{"formula": "Na4LiI5", "sg": "R-3m", "case": "+1% biaxial strain in the (11-20) plane", "xc": "HSE", "a [angstrom]": 4.535, "lattice parameter c [angstrom]": 56.21, "density ρ [g/cc]": 3.684, "mean nearest-neighbour distance [angstrom]": 3.183, "shortest bond length from Na to its first coordination sphere [angstrom]": 3.230, "longest Na bond length in the first coordination shell [angstrom]": 3.258}
{"formula": "ordered InAs0.5P0.5", "sg": "P1, no. 1", "xc": "r²SCAN", "a [angstrom]": 4.238, "unit cell dimension b [angstrom]": 7.342, "lattice parameter c [angstrom]": 8.148, "density ρ [g/cc]": 5.144, "mean nearest-neighbour distance [angstrom]": 2.582}
{"formula": "CaCuO2", "sg": "Cmmm, no. 65", "case": "+3% biaxial strain parallel to (010)", "xc": "r²SCAN", "a [angstrom]": 5.554, "unit cell dimension b [angstrom]": 10.91, "lattice parameter c [angstrom]": 3.244, "density ρ [g/cc]": 4.584, "mean nearest-neighbour distance [angstrom]": 2.080, "shortest bond length from O to its first coordination sphere [angstrom]": 1.945}
{"formula": "InCuTiCl6", "sg": "P312, no. 149", "case": "+0.75% biaxial strain parallel to (0001)", "xc": "HSE", "a [angstrom]": 6.499, "lattice parameter c [angstrom]": 6.802, "density ρ [g/cc]": 2.930, "mean nearest-neighbour distance [angstrom]": 2.464, "shortest bond length from Cu to its first coordination sphere [angstrom]": 2.558, "longest Cu bond length in the first coordination shell [angstrom]": 2.558}
{"formula": "SnGe12Si", "sg": "R3m, no. 160", "case": "8 GPa", "xc": "r²SCAN", "a [angstrom]": 3.921, "lattice parameter c [angstrom]": 67.39, "density ρ [g/cc]": 5.654, "mean nearest-neighbour distance [angstrom]": 2.384, "shortest bond length from Ge to its first coordination sphere [angstrom]": 2.337, "longest Ge bond length in the first coordination shell [angstrom]": 2.555}
{"formula": "B5N4As", "sg": "Imm2, no. 44", "xc": "r²SCAN", "a [angstrom]": 2.731, "unit cell dimension b [angstrom]": 13.83, "lattice parameter c [angstrom]": 3.846, "density ρ [g/cc]": 4.231, "mean nearest-neighbour distance [angstrom]": 1.620}
{"formula": "LiIr2AgO6", "sg": "R3, no. 146", "xc": "GGA-PBEsol", "a [angstrom]": 5.290, "lattice parameter c [angstrom]": 13.07, "density ρ [g/cc]": 9.359, "mean nearest-neighbour distance [angstrom]": 1.980}
{"formula": "In2ZrSe3", "sg": "P21/m", "xc": "r2SCAN+rVV10", "a [angstrom]": 8.137, "unit cell dimension b [angstrom]": 3.862, "lattice parameter c [angstrom]": 10.46, "density ρ [g/cc]": 5.686, "mean nearest-neighbour distance [angstrom]": 2.775, "β (conventional cell) [°]": 97.78}
{"formula": "RhAl3", "sg": "P63/mmc", "xc": "r²SCAN", "a [angstrom]": 4.254, "lattice parameter c [angstrom]": 7.739, "density ρ [g/cc]": 5.035, "mean nearest-neighbour distance [angstrom]": 2.501}
{"formula": "tetraindium tritelluride", "sg": "Pnnm, no. 58", "case": "-3% biaxial strain parallel to (100)", "measured": "In4Te3 (Pnnm): a = 12.749 Å (single crystal, single-crystal X-ray diffraction, on the paper's own axes)", "xc": "r²SCAN", "a [angstrom]": 13.21, "unit cell dimension b [angstrom]": 15.52, "lattice parameter c [angstrom]": 4.337, "density ρ [g/cc]": 6.291, "mean nearest-neighbour distance [angstrom]": 2.879, "shortest bond length from In to its first coordination sphere [angstrom]": 2.779}
{"formula": "Y4PtAl3", "sg": "Pmm2, no. 25", "case": "-4.5% biaxial strain parallel to (010)", "xc": "r²SCAN", "a [angstrom]": 3.715, "unit cell dimension b [angstrom]": 4.571, "lattice parameter c [angstrom]": 10.78, "density ρ [g/cc]": 5.728, "mean nearest-neighbour distance [angstrom]": 2.834, "shortest bond length from Al to its first coordination sphere [angstrom]": 2.741}
{"formula": "Y2Ni3MnGe4", "sg": "P-4m2, no. 115", "case": "-1.6% biaxial strain parallel to (001)", "xc": "r²SCAN", "a [angstrom]": 3.971, "lattice parameter c [angstrom]": 10.18, "density ρ [g/cc]": 7.234, "mean nearest-neighbour distance [angstrom]": 2.512, "shortest bond length from Y to its first coordination sphere [angstrom]": 3.038, "longest Y bond length in the first coordination shell [angstrom]": 3.293}
{"formula": "ordered W0.5Mo0.5", "sg": "Cmm2, no. 35", "xc": "r²SCAN", "a [angstrom]": 3.162, "unit cell dimension b [angstrom]": 4.480, "lattice parameter c [angstrom]": 17.89, "density ρ [g/cc]": 14.66, "mean nearest-neighbour distance [angstrom]": 2.737, "shortest bond length from W to its first coordination sphere [angstrom]": 2.735}
{"formula": "C4H8N3O4As", "sg": "P1", "case": "at 1 GPa", "xc": "r2SCAN+D3(BJ)", "a [angstrom]": 4.550, "lattice parameter c [angstrom]": 6.603, "density ρ [g/cc]": 2.171, "mean nearest-neighbour distance [angstrom]": 1.172, "shortest bond length from As to its first coordination sphere [angstrom]": 1.493, "longest As bond length in the first coordination shell [angstrom]": 1.729}
{"formula": "magnesium thioaluminate", "sg": "R-3m, no. 166", "xc": "HSE06+D3", "a [angstrom]": 3.675, "lattice parameter c [angstrom]": 37.00, "density ρ [g/cc]": 2.377, "mean nearest-neighbour distance [angstrom]": 2.254}
{"formula": "In2Al3As3Sb2", "sg": "Imm2", "case": "+1% biaxial strain in the (001) plane", "xc": "HSE", "a [angstrom]": 4.303, "unit cell dimension b [angstrom]": 4.305, "lattice parameter c [angstrom]": 29.90, "density ρ [g/cc]": 4.670, "mean nearest-neighbour distance [angstrom]": 2.584, "shortest bond length from In to its first coordination sphere [angstrom]": 2.650}
{"formula": "scheelite-type CaMoO4", "sg": "I41/a", "case": "at 8 GPa", "measured": "CaMoO4 (I41/a) at ambient pressure: density = 4.35 g/cm³; CaMoO4 (scheelite type, I41/a) at ambient pressure: a = 5.223, c = 11.43 Å", "xc": "HSE", "a [angstrom]": 5.122, "lattice parameter c [angstrom]": 11.06, "density ρ [g/cc]": 4.578, "mean nearest-neighbour distance [angstrom]": 1.862, "shortest bond length from O to its first coordination sphere [angstrom]": 1.759, "longest O bond length in the first coordination shell [angstrom]": 1.759}
{"formula": "MnFePt6Ni", "sg": "Fmm2, no. 42", "xc": "GGA-PBEsol", "a [angstrom]": 3.852, "unit cell dimension b [angstrom]": 11.24, "lattice parameter c [angstrom]": 11.60, "density ρ [g/cc]": 17.71, "mean nearest-neighbour distance [angstrom]": 2.587}
{"formula": "Y2FeO4", "sg": "I4/mmm, no. 139", "xc": "r²SCAN", "a [angstrom]": 3.732, "lattice parameter c [angstrom]": 12.15, "density ρ [g/cc]": 5.841, "mean nearest-neighbour distance [angstrom]": 2.026, "shortest bond length from O to its first coordination sphere [angstrom]": 1.866, "longest O bond length in the first coordination shell [angstrom]": 2.241}
{"formula": "Ti2N2S", "sg": "Cmc2_1, no. 36", "case": "-1% uniaxial strain parallel to [001]", "xc": "r²SCAN", "a [angstrom]": 11.42, "unit cell dimension b [angstrom]": 5.952, "lattice parameter c [angstrom]": 5.279, "density ρ [g/cc]": 2.884, "mean nearest-neighbour distance [angstrom]": 1.976, "shortest bond length from Ti to its first coordination sphere [angstrom]": 1.898}
{"formula": "ordered Hg0.125Zn0.875S0.75Se0.25", "sg": "P3m1, no. 156", "xc": "r²SCAN", "a [angstrom]": 3.894, "lattice parameter c [angstrom]": 25.67, "density ρ [g/cc]": 4.968, "mean nearest-neighbour distance [angstrom]": 2.358}
{"formula": "B2 TiAu", "sg": "Pm-3m, no. 221", "measured": "a = 3.254 Å (diffraction)", "xc": "r²SCAN", "a [angstrom]": 3.259, "density ρ [g/cc]": 11.75, "mean nearest-neighbour distance [angstrom]": 2.822, "shortest bond length from Ti to its first coordination sphere [angstrom]": 2.822, "longest Ti bond length in the first coordination shell [angstrom]": 2.822}
{"formula": "Zr2TiVS8", "sg": "P-3m1", "case": "at 1 GPa", "xc": "r2SCAN+D3(BJ)", "a [angstrom]": 3.507, "lattice parameter c [angstrom]": 22.45, "density ρ [g/cc]": 3.734, "mean nearest-neighbour distance [angstrom]": 2.476, "shortest bond length from S to its first coordination sphere [angstrom]": 2.411, "longest S bond length in the first coordination shell [angstrom]": 2.527}
{"formula": "CsRb3S2", "sg": "P-4m2", "xc": "GGA-PBEsol", "a [angstrom]": 5.497, "lattice parameter c [angstrom]": 7.773, "density ρ [g/cc]": 3.206, "mean nearest-neighbour distance [angstrom]": 3.356}
{"formula": "TiNi3", "sg": "Pmmn, no. 59", "case": "10 GPa", "xc": "r²SCAN", "a [angstrom]": 4.015, "unit cell dimension b [angstrom]": 4.982, "lattice parameter c [angstrom]": 4.396, "density ρ [g/cc]": 8.457, "mean nearest-neighbour distance [angstrom]": 2.459, "shortest bond length from Ti to its first coordination sphere [angstrom]": 2.494}
{"formula": "CrAu5", "sg": "Cmmm, no. 65", "case": "-1.2% uniaxial strain parallel to [010]", "xc": "GGA-PBEsol", "a [angstrom]": 4.106, "unit cell dimension b [angstrom]": 12.12, "lattice parameter c [angstrom]": 4.066, "density ρ [g/cc]": 17.03, "mean nearest-neighbour distance [angstrom]": 2.838, "shortest bond length from Au to its first coordination sphere [angstrom]": 2.836}
{"formula": "C4H6AuF6N2P", "sg": "Pa-3, no. 205", "measured": "a = 9.81 Å (90 K, diffraction)", "xc": "rVV10", "a [angstrom]": 9.707, "density ρ [g/cc]": 3.079, "mean nearest-neighbour distance [angstrom]": 1.345, "shortest bond length from P to its first coordination sphere [angstrom]": 1.647, "longest P bond length in the first coordination shell [angstrom]": 1.647}
{"formula": "NbMo7", "sg": "P4/mmm, no. 123", "case": "20 GPa", "xc": "r²SCAN", "a [angstrom]": 4.382, "lattice parameter c [angstrom]": 6.212, "density ρ [g/cc]": 10.65, "mean nearest-neighbour distance [angstrom]": 2.682, "shortest bond length from Mo to its first coordination sphere [angstrom]": 2.678, "longest Mo bond length in the first coordination shell [angstrom]": 2.693}
{"formula": "Sc3C2", "sg": "R-3m, no. 166", "case": "5 GPa", "xc": "r²SCAN", "a [angstrom]": 3.321, "lattice parameter c [angstrom]": 24.92, "density ρ [g/cc]": 3.326, "mean nearest-neighbour distance [angstrom]": 2.223, "shortest bond length from C to its first coordination sphere [angstrom]": 2.179, "longest C bond length in the first coordination shell [angstrom]": 2.398}
{"formula": "36H-silicon carbide", "measured": "a = 3.078, c = 90.65 Å (diffraction); SiC (phase not stated): density = 3.17 g/cm³ (293 K)", "xc": "GGA-PBEsol", "a [angstrom]": 3.079, "lattice parameter c [angstrom]": 90.64, "density ρ [g/cc]": 3.221, "mean nearest-neighbour distance [angstrom]": 1.885, "minimum pair distance r_min around Si sites [angstrom]": 1.884}
{"formula": "V6WFe", "sg": "Amm2, no. 38", "xc": "r²SCAN", "a [angstrom]": 4.216, "unit cell dimension b [angstrom]": 5.969, "lattice parameter c [angstrom]": 8.315, "density ρ [g/cc]": 8.653, "mean nearest-neighbour distance [angstrom]": 2.540, "shortest bond length from V to its first coordination sphere [angstrom]": 2.526}
{"formula": "Sr3MoO6", "sg": "C2/m, no. 12", "case": "-0.75% uniaxial strain parallel to [010]", "xc": "HSE", "a [angstrom]": 10.08, "unit cell dimension b [angstrom]": 5.853, "lattice parameter c [angstrom]": 5.982, "density ρ [g/cc]": 5.122, "mean nearest-neighbour distance [angstrom]": 2.085, "shortest bond length from Mo to its first coordination sphere [angstrom]": 1.912}